Computed values

According to r2SCAN, ScTiPt2 (P-1) has an atomic volume of 17.2 Å³ per atom. At the r2SCAN level, monoclinic GaRh4NiFe6 (No. 10) shows an atomic volume of 12.9 Å³ per atom. According to r2SCANh, alpha-lithium alanate has an atomic volume of 11.2 Å³ per atom. When LiAlH4 (P21/c) is measured, the volume is 11.47 Å³/atom (diffraction). According to r2SCAN+U, monoclinic Pd2NiF6 (No. 14) has an atomic volume of 11.8 Å³ per atom. At the r2SCAN+U level, BaCo2GeO6 (P-1) shows an atomic volume of 12.5 Å³ per atom. At the r2SCAN level, monoclinic NiRb2Se3 (No. 12) shows an atomic volume of 33.7 Å³ per atom. At the r2SCAN level, Fe5GeSi4 (P212121) shows an atomic volume of 11.3 Å³ per atom. At the r2SCAN+rVV10 level, monoclinic MoTaRhO7 (No. 4) shows an atomic volume of 11.5 Å³ per atom. According to HSE06, tetragonal AlNaGe2P4 (No. 82) has an atomic volume of 21.8 Å³ per atom. According to r2SCAN, TiMo2N4 (Cm) has an atomic volume of 10.5 Å³ per atom. According to r2SCAN, triclinic Mg4Y2C3Se (No. 2) has an atomic volume of 18.9 Å³ per atom. According to r2SCAN, trigonal AlBe4O4N (No. 156) has an atomic volume of 7.3 Å³ per atom. According to r2SCAN+rVV10, AuSbO (P-1) has an atomic volume of 18.6 Å³ per atom. At the r2SCAN+rVV10 level, monoclinic TaOs3Tl4O12 (No. 5) shows an atomic volume of 14.2 Å³ per atom. According to r2SCAN+rVV10, trigonal ZnNiAsBr (No. 156) has an atomic volume of 18.5 Å³ per atom. At the r2SCAN+U level, triclinic FeCu2F6 (No. 1) shows an atomic volume of 11.6 Å³ per atom. According to r2SCAN+U, tetragonal Mn2MgF6 (No. 136) has an atomic volume of 12.4 Å³ per atom. According to r2SCAN, rhombohedral CsMgB3F12 (No. 161) has an atomic volume of 14.2 Å³ per atom. At the r2SCAN level, orthorhombic Rh3Fe2Nb (No. 65) shows an atomic volume of 13.6 Å³ per atom. At the r2SCAN+rVV10 level, tetragonal ScSb3S6 (No. 123) shows an atomic volume of 21.8 Å³ per atom. At the r2SCAN+rVV10 level, tetragonal FeMnSe2I (No. 141) shows an atomic volume of 23.6 Å³ per atom. At the r2SCAN level, orthorhombic PtCoSi (No. 62) shows an atomic volume of 12.5 Å³ per atom. At the r2SCAN+U level, Sr8YV3O16 (I4/m) shows an atomic volume of 14.1 Å³ per atom. According to r2SCAN, orthorhombic AlInAg2O4 (No. 58) has an atomic volume of 12.7 Å³ per atom. At the r2SCAN level, tetragonal CrBaS2 (No. 129) shows an atomic volume of 24.4 Å³ per atom. At the r2SCAN level, TiSi2O5 (P-1) shows an atomic volume of 12.5 Å³ per atom. According to r2SCAN, rhombohedral calcium metastannate (CaSnO3) (No. 161) has an atomic volume of 12.6 Å³ per atom. In the lab, CaSnO3 (Pm-3m) shows a volume of 10.97 Å³/atom (diffraction). At the r2SCAN level, rhombohedral Y3O3TeCl (No. 160) shows an atomic volume of 19.4 Å³ per atom. According to r2SCAN+U, orthorhombic MoBiO4 (No. 33) has an atomic volume of 13.8 Å³ per atom. At the r2SCAN level, triclinic IrLa2CaO6 (No. 2) shows an atomic volume of 13.8 Å³ per atom. According to r2SCAN, monoclinic tetraboron carbide (B4C) (No. 8) has an atomic volume of 7.2 Å³ per atom. According to r2SCAN, orthorhombic Ga2Zr (No. 74) (nonmagnetic calculation) has an atomic volume of 17.4 Å³ per atom. As measured, Ga2Zr (Cmmm) has a volume of 17.69 Å³/atom (diffraction).